{"compound": "trigonal ZrMoSe3Te", "space_group": "P3m1, No. 156", "method": "r²SCAN+rVV10", "density of states within about 0.2 eV of the Fermi level [states/eV per atom]": 0.339}
{"compound": "triclinic SiGe5O12", "space_group": "P1, No. 1", "method": "r²SCAN+D3(BJ)-ATM", "mean electronic relative permittivity": 2.855, "long-wavelength refractive index (mean over directions)": 1.690}
{"compound": "hexagonal CsLaTe2", "space_group": "P63/mmc, No. 194", "method": "GGA-PBEsol", "volume [Å³ per atom]": 41.6}
{"compound": "trigonal Y3LuO6", "space_group": "P3m1, No. 156", "system": "on the lattice of La3LuO6", "method": "HSE", "mean distance to the nearest neighbour [Å]": 2.365, "mean distance from the Y site to its first shell of neighbours [Å]": 2.437}
{"compound": "orthorhombic ordered Zr0.25Ti0.75C", "space_group": "Cmmm, No. 65", "method": "HSE", "computed band gap [eV]": 0.00}
{"compound": "hexagonal MoNiCu", "space_group": "P-6m2, No. 187", "method": "HSE", "computed band gap [eV]": 0.00}
{"compound": "LaNiRuSn2", "space_group": "I-4m2", "method": "GGA-PBEsol", "volume [Å³ per atom]": 21.0}
{"compound": "trigonal Sr3Ti2SnO9", "space_group": "P-3m1, No. 164", "system": "-2.4% uniaxial strain along [11-20]", "method": "DD-RSH-CAM", "computed band gap [eV]": 5.49}
{"compound": "monoclinic LaYTl2Te2S2", "space_group": "P2/m, No. 10", "method": "vdW-DF-cx", "remark": "doubtful: it includes the strain energy of another functional's geometry", "formation energy [eV per atom]": -1.31}
{"compound": "hexagonal Ca2PtAuP2", "space_group": "P-6m2, No. 187", "system": "+3% biaxial strain in the (001) plane", "method": "HSE", "remark": "without LO-TO splitting", "highest zone-center phonon [cm⁻¹]": 302}
{"compound": "2H-CuAlO2", "space_group": "P63/mmc", "method": "LDA", "computed smallest direct gap [eV]": 2.546}
{"compound": "Lu2NiZn", "space_group": "Fm-3m", "method": "r²SCAN", "electrons' mean free path at 300 K [nm]": 6.242}
{"compound": "trigonal In5AlP4As2", "space_group": "P3m1, No. 156", "system": "on the lattice of Ga5AlP4As2", "method": "r²SCAN", "mean distance to the nearest neighbour [Å]": 2.298, "mean distance from the In site to its 4 nearest neighbours [Å]": 2.470}
{"compound": "monoclinic Sn2MnTe4", "space_group": "C2/m, No. 12", "method": "HSE", "remark": "doubtful: it relaxed to a cell whose proportions differ from the given one's by over 8%", "computed band gap [eV]": 0.38}
{"compound": "La2Co3AgSi4", "space_group": "C222", "method": "mBEEF", "remark": "doubtful: it includes the strain energy of another functional's geometry", "formation energy [eV per atom]": -0.57}
{"compound": "hcp Pb", "space_group": "P63/mmc", "system": "started as hcp", "method": "GGA-PBEsol", "density [g/cm³]": 11.58, "mean distance to the nearest neighbour [Å]": 3.465, "lattice constant a [Å]": 3.465, "lattice constant c [Å]": 5.714, "shortest distance from Pb to another atom [Å]": 3.465, "experimental value": "a = 3.48, c = 5.59 Å (diffraction); Pb (cubic close-packed, Fm-3m): density = 11.3 g/cm³"}
{"compound": "rhombohedral Ti3Nb3Au2", "space_group": "R32, No. 155", "method": "r²SCAN", "density of states within about 0.2 eV of the Fermi level [states/eV per atom]": 0.621}
{"compound": "tetragonal SrMgPdGe2", "space_group": "I-4m2, No. 119", "method": "HSE03", "lowest optical phonon at the zone centre (negative if imaginary) [cm⁻¹]": 86.49}
{"compound": "tetragonal CdPt5Sb", "space_group": "P4/mmm, No. 123", "method": "r²SCAN", "formation energy [eV per atom]": -0.31}
{"compound": "SnPtS4", "space_group": "Imma", "method": "HSE12", "computed band gap [eV]": 1.94}
{"compound": "tetragonal MgTi2Pt3", "space_group": "P4/mmm, No. 123", "method": "LDA", "remark": "doubtful: it includes the strain energy of another functional's geometry", "formation energy [eV per atom]": -0.92}
{"compound": "Sn2Be2SSe3", "space_group": "P3m1", "method": "r²SCAN", "density [g/cm³]": 4.325, "mean distance to the nearest neighbour [Å]": 2.399, "lattice constant a [Å]": 3.723, "lattice constant c [Å]": 16.77, "mean distance from the Sn site to its 4 nearest neighbours [Å]": 2.925}
{"compound": "trigonal SrYAu2Ga2", "space_group": "P-3m1, No. 164", "method": "rSCAN", "remark": "doubtful: it includes the strain energy of another functional's geometry", "formation energy [eV per atom]": -0.83}
{"compound": "cubic Rh7Ga", "space_group": "Fm-3m, No. 225", "system": "+2.4% uniaxial strain along [001], other dimensions held", "method": "GGA-PBEsol", "computed band gap [eV]": 0.00}